Calculated properties

When Rb2Ce2ZrSe6 in C2/m is calculated with r2SCAN+rVV10, the volume is 33 Å³/atom.

When NaHgAuS2 in Pccm is calculated with r2SCAN+rVV10, the volume is 23 Å³/atom.

Measurements on Ba2Ni9B6 (R-3c) find a volume of 12.41 Å³/atom (diffraction). When Ba2Ni9B6 in R-3c is calculated with r2SCAN meta-GGA, the volume is 12 Å³/atom.

We ran r2SCAN+U on Li2TlCoO4 in I-42m and found that its volume is 12 Å³/atom.

We ran r2SCAN meta-GGA on HfIr2Zn in P4/mmm and found that its volume is 15 Å³/atom.

When LiLaNpO5 in C2/c is calculated with r2SCAN+U, the volume is 15 Å³/atom.

We ran r2SCAN meta-GGA on Li2CaCdSb2 in Pmc2_1 and found that its volume is 25 Å³/atom.

We ran r2SCAN+rVV10 on CsPrTiSe4 in P2_1/m and found that its volume is 32 Å³/atom.

In the lab, Na3BiO(OH)4·2H2O (P-1) shows a volume of 10.13 Å³/atom (diffraction). When Na3BiO(OH)4·2H2O in P-1 is calculated with r2SCAN+rVV10, the volume is 9 Å³/atom.

When LiPbF3 in R3c is calculated with r2SCAN meta-GGA, the volume is 12 Å³/atom.

When KFeTaS3 in P2_1/m is calculated with r2SCAN meta-GGA, the volume is 21 Å³/atom.

As measured, Rb2Mn(SO4)F3 (P21/c) has a volume of 16.07 Å³/atom (diffraction). We ran r2SCAN+U on Rb2Mn(SO4)F3 in P2_1/c and found that its volume is 16 Å³/atom.

We ran r2SCAN meta-GGA on IrIn3Sn in C2/m and found that its volume is 24 Å³/atom.

When CaLa4Mg5 in P4/mmm is calculated with r2SCAN meta-GGA, the volume is 32 Å³/atom.

In the lab, Mn3GaN (Pm-3m) shows a volume of 11.85 Å³/atom (diffraction). When manganese gallium nitride in Pm-3m is calculated with r2SCAN meta-GGA, the volume is 13 Å³/atom.

We ran r2SCAN meta-GGA on IrZnSn4 in C2/m and found that its volume is 22 Å³/atom.

When Nb5GaGe2 in I4/mcm is calculated with r2SCAN meta-GGA, the volume is 17 Å³/atom.

When V3WMn4 in Pmmm is calculated with r2SCAN meta-GGA, the volume is 13 Å³/atom.

We ran r2SCAN meta-GGA on Rb3Y(AsO4)2 in P-3m1 and found that its volume is 17 Å³/atom.

When Fr2NaAt in P4/mmm is calculated with r2SCAN+rVV10, the volume is 62 Å³/atom.

When CuSbTe3 in P21/m is calculated with r2SCAN+rVV10, the volume is 28 Å³/atom.

We ran r2SCAN+rVV10 on RbCdSnBr6 in P-31c and found that its volume is 36 Å³/atom.

When La4CoO8 in C2/c is calculated with r2SCAN+U, the volume is 14 Å³/atom.

In the lab, PrZn2Al2 (I4/mmm) shows a volume of 19.64 Å³/atom (diffraction). We ran r2SCAN meta-GGA on PrZn2Al2 in I4/mmm and found that its volume is 19 Å³/atom.

When PdAuBi2 in P-3m1 is calculated with r2SCAN meta-GGA, the volume is 24 Å³/atom.

When Sc3O3(AsO4) in R3m is calculated with r2SCAN meta-GGA, the volume is 14 Å³/atom.

When Rb2SnCl4F2 in C2/m is calculated with r2SCAN+rVV10, the volume is 24 Å³/atom.

We ran r2SCAN meta-GGA on MgIrCuZn in F-43m and found that its volume is 14 Å³/atom.

When Mg30CoSnO32 in P4/mmm is calculated with r2SCAN+U, the volume is 10 Å³/atom.

When C26H20N2O8 in P-1 is calculated with r2SCAN+rVV10, the volume is 9 Å³/atom.

When SrYbCd2Bi4 in I4mm is calculated with r2SCAN+rVV10, the volume is 29 Å³/atom.

When C2H4ClF6OSb in P2_1/c is calculated with r2SCAN+rVV10, the volume is 12 Å³/atom.